ordered Pb$_3$Cd$_2$Se$_2$Te$_{0.5}$S$_{2.5}$ (space group Pm) was studied in HSE06 hybrid DFT, where its average volume per atom equals 25.9 A^3/atom.
Mo$_2$Si (space group P$\bar{3}$1m) (ε$_{biax}$ = +1.5% in the (0001) plane) was studied in DFT (PBEsol), where its density of states within about 0.2 eV of the Fermi energy equals 0.448 states/eV per atom, its energy difference ΔE with respect to the unstrained lattice equals 3.035 meV atom⁻¹ and its average in-plane stress (σ$_{xx}$ + σ$_{yy}$)/2 (tensile > 0) equals 2.071 GPa.
Fe$_2$In$_3$ (space group P$\bar{3}$m1) (ε$_{biax}$ = +2% in the (0001) plane) was studied in PBEsol+SOC, where its density of states within about 0.2 eV of the Fermi energy equals 0.557 states/eV per atom, its largest on-site spin moment equals 2.287 μB and its max. abs. orbital moment on a single atom equals 0.104 μB.
Within HSE06 hybrid DFT, AlB2-type CrB$_2$ is found to have a K$_0$ of 227 GPa. Experimentally, CrB2 (P6/mmm) has a bulk modulus of 228 GPa.
CdSc$_2$SnO$_6$ (space group R3) (at the lattice parameters of MgSc$_2$SnO$_6$) was studied in QSGW, where its calculated energy gap equals 5.77 eV.
Within TM, HfTiVTe$_6$ (space group P3m1) (ε$_{biax}$ = -0.8% in the (0001) plane) is found to have a net magnetic moment μ of 0.14 μB per atom.
Ni$_5$AgIn$_9$ (space group P31m) (ε$_{biax}$ = +2% in the (0001) plane) was studied in HSE06 hybrid DFT, where its density of states within about 0.4 eV of the Fermi energy equals 0.257 states/eV per atom and its average in-plane stress (σ$_{xx}$ + σ$_{yy}$)/2 (tensile > 0) equals 3.314 GPa.
Within PET-OMat-S (machine-learned potential), CaCdAl$_4$Ge$_2$ (space group R$\bar{3}$m) is found to have an elastic tensor component C$_{44}$ of 19.22 GPa, a ν$_H$ of 0.335, a longitudinal acoustic velocity (polycrystalline average) of 4.366 km s⁻¹, a polycrystalline transverse sound velocity of 2.176 km s⁻¹ and a θ$_D$^el of 259.9 K.
SrMgAg2In2 (space group P-3m1) was studied in HSE06 hybrid DFT, where its formation energy from the elements equals -0.30 eV/atom.
Within DFT (PBEsol), LaPd4Ag (space group F-43m) (remark: without LO-TO splitting) is found to have a highest Γ-point phonon frequency of 279 cm⁻¹.
Pt$_3$Tl$_2$SeS (space group R3m) was studied in MACE-MPA-0 (machine-learned potential) (remark: doubtful: it relaxed to a cell whose proportions differ from the given one's by over 8%), where its average volume per atom equals 23.6 A^3/atom.
Within r2SCAN+D4, C20H28Se4 (space group P-1) (remark: doubtful: it includes the strain energy of another functional's geometry) is found to have a formation energy from the elements of -0.06 eV/atom.
Within SevenNet-0 (machine-learned potential), Hf$_2$CoSi$_2$ (space group C2/m) (ε$_{biax}$ = +1.5% in the (001) plane) is found to have an energy difference ΔE with respect to the unstrained lattice of 5.070 meV atom⁻¹ and an average in-plane stress (σ$_{xx}$ + σ$_{yy}$)/2 (tensile > 0) of 3.372 GPa.
Within r2SCAN meta-GGA, Ti$_2$ZrSe$_4$Te$_2$ (space group P$\bar{3}$m1) (remark: doubtful: it includes the strain energy of another functional's geometry) is found to have a formation energy from the elements of -1.23 eV/atom.
ordered Y$_2$CoIn$_{0.5}$Ga$_{1.5}$ (space group Cm) (uniaxial strain ε = -1.5% along [010]) was studied in PET-OMat-S (machine-learned potential), where its average volume per atom equals 21.3 A^3/atom.
Within rMS-RPBEl, Fe (space group Fm$\bar{3}$m) (uniaxial strain ε = +0.5% along [111]) is found to have a density of states within about 0.2 eV of the Fermi energy of 0.939 states/eV per atom, a mean magnitude of the group velocity on the Fermi surface of 3.984 10⁵ m/s and a spin polarization P close to the Fermi level of -66.96 %.
Within DFT (PBEsol), Co$_2$CuIn$_4$ (space group C2/m) (at the lattice parameters of Co$_2$CuAl$_4$) is found to have a calculated energy gap of 0.00 eV.
B$_5$N$_4$P (space group Imm2) was studied in PET-MAD-S 1.6 (machine-learned potential), where its minimum optical phonon frequency ω$_{min}$ at the Γ point (imaginary modes negative) equals 324.4 cm⁻¹.
Within PET-MAD-S 1.6 (machine-learned potential), Ga$_7$N$_5$P$_2$ (space group I$\bar{4}$m2) is found to have a K$_0$ of 144 GPa.
Al3GaNPAs2 (space group Cm) was studied in LAK, where its average volume per atom equals 19.0 A^3/atom.
Within rev-vdW-DF2, CdClI (space group P21/m) (+3.6% uniaxial strain along [001], other dimensions held) is found to have an energy difference ΔE with respect to the unstrained lattice of 5.229 meV atom⁻¹ and a σ (uniaxial, tension positive) of 1.442 GPa.
Within HSE06 hybrid DFT, Ag$_6$Si (space group P4/mmm) is found to have a calculated energy gap of 0.00 eV.
Within DFT (PBEsol), V$_3$PdN (space group Pm$\bar{3}$m) is found to have a density of states within about 0.2 eV of the Fermi energy of 0.956 states/eV per atom, a G$_{VRH}$ of 115.9 GPa, a modulus of elasticity (Hill average) of 301.6 GPa, an elastic tensor component C$_{11}$ of 435.0 GPa, an elastic tensor component C$_{12}$ of 161.5 GPa and an elastic tensor component C$_{44}$ of 103.8 GPa.
Within HSE06 hybrid DFT, Y$_2$Si$_2$O$_7$ (space group C2/m) (at the lattice parameters of La$_2$Si$_2$O$_7$) is found to have a calculated energy gap of 5.84 eV.